SevenNet-0 (machine-learned potential) gives Cd1 Sb2 Zn2 (P-42m) a formation energy of 0.06 eV/atom.
rSCAN gives NaCl-type LaN (remark: doubtful: it includes the strain energy of another functional's geometry) a formation energy of -1.50 eV/atom. When it is measured, the formation enthalpy is -303.3 kJ/mol, or -1.572 eV/atom (298 K, Barin thermochemical tables).